First-principles data

Compound, Symmetry, Case, measured, Functional, Remark, net magnetic moment μ [Bohr magnetons per atom]
SrFe2HfO6, R32, -, -, LDA, -, 0.68
Pd5Co2Fe3, "C2/m, No. 12", +1.6% biaxial strain in the (100) plane, -, WC, -, 1.46
ilmenite-type MnNiO3, R-3, "-2.4% biaxial strain in the (11-20) plane, other dimensions held", "unstrained MnNiO3 (R-3): saturation moment per atom 0.088 μB (298 K, room temperature, not ground state)", PBE+U, -, 0.20
Co, Fm-3m, -, saturation moment per atom 1.75 μB (fcc), PBE, -, 1.61
CuGaO2, P3m1, -, -, r2SCAN, -, 0.05
Al6Ni5Co, "P2/m, No. 10", -0.8% biaxial strain in the (001) plane, -, PBE, -, 0.02
MnBaOF4, "Fdd2, No. 43", -, -, PBE+U, -, 0.43
dicobalt silicide, "Fm-3m, No. 225", spins ferromagnetic, -, LDA, -, 0.16
FePd, Pm-3m, -, "FePd (alloy, Fm-3m): saturation moment per atom 1.685 μB (magnetic induction)", r2SCAN, not the ground state, 1.78
nickel oxide, "P4/nmm, No. 129", -, -, LDA+U, -, 0.89
Ir3Co7, P3m1, at 10 GPa, -, r2SCAN+rVV10, -, 1.35
GaAlCr2O6, "R3, No. 146", -, -, PBEsol, not the ground state, 0.60
MnFe2, "P-3m1, No. 164", -, -, LDA, not the ground state, 0.00
SnBi2MnO6, "Cm, No. 8", -, -, r2SCAN, -, 0.48
SnVSe4, "P-3m1, No. 164", -1.5% uniaxial strain along [11-20], -, LDA, -, 0.18
C14 HfFe2, P63/mmc, at 15 GPa, "HfFe2 (MgCu2 type, Fd-3m) at ambient pressure: saturation moment per atom 0.973 μB", PBEsol, -, 0.78
CoVLi2S4, "C2/m, No. 12", -, -, PBEsol, -, 0.25
FeIn2S4, Fd-3m, spins alternating (001) planes, -, HSE03, -, 0.00
L10 FeNi, -, -, "Fe0.5Ni0.5 (alloy, Fm-3m): saturation moment per atom 1.65 μB (magnetisation)", BLYP, -, 1.67
RuVSi, "P-62m, No. 189", on the lattice of MoRuSi, -, PBE, -, 0.18
NiPt2Fe, "P4/mmm, No. 123", -1% uniaxial strain along [001], -, PBEsol, -, 1.16
Ni6CoMn, "P4/mmm, No. 123", +2% uniaxial strain along [001], -, PBE, -, 1.12
iron(II) oxide, "I-4m2, No. 119", at 4.5 GPa, -, revPBE, -, 0.00
Sc3PrB4O12, "R32, No. 155", -, -, PBEsol, -, 0.10
Ga12PtEu4, "Im-3m, No. 229", -, -, PBE+U, -, 0.00
VMoS3Te, -, "two-dimensional (2D) nanosheet, +2.4% biaxial strain in its plane", -, PBEsol, -, 0.00
CuPtCoMn, "Pmmm, No. 47", -, -, LDA, -, 1.33
Fe3Sn, Pm-3m, -, "Fe3Sn (P63/mmc): net moment 1.7 μB/atom (at 2 K, by SQUID magnetometry, on a single crystal)", PBE, -, 1.74
MnFe2Pt9, P4/mmm, -, -, MS2, -, 1.09
NaNiZrO4, Imma, -, -, PBE+U, -, 0.14
AgCo2, P-3m1, on the lattice of RhCo2, -, PW91, -, 1.09
L21 InMnNi2, -, -2.4% biaxial strain in the (001) plane, "unstrained InMnNi2 (Fm-3m): saturation moment per atom 1.028 μB (5 K, SQUID magnetometry)", PBE, -, 1.07